In experiments on SrV10O15 (Cmce), the volume is 10.29 Å³/atom (diffraction). r2SCAN+U predicts that orthorhombic strontium vanadium oxide SrV10O15 (Cmce, #64) has an atomic volume of 10.7 Å3/atom. r2SCAN and r2SCAN+rVV10 gives orthorhombic chromium trioxide (CrO3) (Ama2, #40) (remark: signs depend on the cell's orientation) an electro-optic tensor element r51 of -3.15 pm/V, an electro-optic tensor element r13 of -0.85 pm/V, an electro-optic tensor element r42 of 0.81 pm/V, an electro-optic tensor element r33 of 0.37 pm/V and an electro-optic tensor element r23 of -0.02 pm/V. r²SCAN predicts that Cu4ZrSe4 (I-42m) (remark: signs depend on the cell's orientation) has a piezoelectric strain tensor component d14 of -0.4 pC/N and a piezoelectric strain tensor component d36 of -2.5 pC/N. r²SCAN gives hexagonal intermetallic LaZnSn (P63/mmc, #194) a vibrational free energy at 50 K of 21 meV/atom, a vibrational free energy at 100 K of 15 meV/atom, a vibrational free energy at 200 K of -11 meV/atom, a vibrational free energy at 298 K of -49 meV/atom, a vibrational free energy at 600 K of -208 meV/atom and a vibrational free energy at 1000 K of -480 meV/atom. r²SCAN predicts that rhombohedral scandium indium sulfide Sc3InS6 (R3, #146) (at 300 K) has an a-axis phonon thermal conductivity κ_ph of 2.8 W/m·K, a lattice thermal conductivity κ_l in the b direction of 2.8 W/m·K and a lattice thermal conductivity along the c axis of 3.1 W/m·K. r²SCAN predicts that antifluorite lithium selenide has a static relative permittivity of 7.6. HSE06 with spin–orbit coupling predicts that holes in CaP (P-62m) has a thermoelectric power (TEP) at 600 K with doping of 1e+18 per cubic centimetre of 555 μV K⁻¹, a thermoelectric power (TEP) at 600 K with doping of 1e+19 per cubic centimetre of 358 μV K⁻¹, a thermoelectric power (TEP) at 600 K with doping of 1e+20 per cubic centimetre of 177 μV K⁻¹ and a thermoelectric power (TEP) at 600 K with doping of 1e+21 per cubic centimetre of 54 μV K⁻¹. r²SCAN predicts that monoclinic WBa2O3F4 (Cc, #9) (remark: without LO-TO splitting) has a highest-frequency Γ mode without LO–TO splitting of 973 cm^-1.